Simulation summary

Q: What does LAK give for C15b Ni₅Zr?
A: The volume is 13.0 Å³ per atom.

Task: estimate the revPBE result for AlB2-type ScB₂.
Answer: volume 10.2 Å³ per atom
As measured, it has a volume of 10.08 Å³/atom (diffraction).

Task: estimate the RPBE result for Sn₃NaK₃Se₈ [P4/nbm, no. 125].
Answer: volume 36.0 Å³ per atom

Q: What does DFT-r2SCAN give for calciotantite (Ta₄CaO₁₁)?
A: The volume is 12.9 Å³ per atom.
When Ta4CaO11 (P6322) is measured, the volume is 12.81 Å³/atom (diffraction).

Q: What does MS2 give for trirutile CoSb₂O₆?
A: The volume is 11.4 Å³ per atom.
Experiment gives it a volume of 11.14 Å³/atom (diffraction).

Task: estimate the HSEsol result for Sn₃Sc₅ [P6₃/mcm, no. 193].
Answer: volume 22.7 Å³ per atom
In experiments on it, the volume is 22.85 Å³/atom (diffraction).

Q: What does DFT-r2SCAN give for Hg3AsS4Cl [P63mc]?
A: The volume is 25.1 Å³ per atom.

Task: estimate the MACE-MPA-0 (a learned potential that was trained on PBE), at its own relaxed structure and not DFT's result for β-PbO2 [P42/mnm].
Answer: volume 14.9 Å³ per atom
As measured, it has a volume of 13.88 Å³/atom (diffraction).

Q: What does vdW-DF3-opt2 give for PbAlO₄B [Pnma, no. 62]?
A: The volume is 11.5 Å³ per atom.
Experimentally, it has a volume of 11.33 Å³/atom (diffraction).

Task: estimate the r2SCAN+rVV10 result for Ni3Ti-type Pd₃Ti.
Answer: volume 14.6 Å³ per atom
When Pd3Ti (Pm-3m) is measured, the volume is 13.94 Å³/atom (diffraction).

Q: What does PBE0 give for Ba3MgNb2O9 [P-3m1]?
A: The volume is 13.6 Å³ per atom.
When Ba3MgNb2O9 (P-3m1) is measured, the volume is 13.65 Å³/atom (diffraction).

Task: estimate the DFT-PBE result for Ga₃Rh [P4₂/mnm, no. 136].
Answer: volume 17.9 Å³ per atom
Experiment gives Ga3Rh (Cmc21) a volume of 15.56 Å³/atom (diffraction).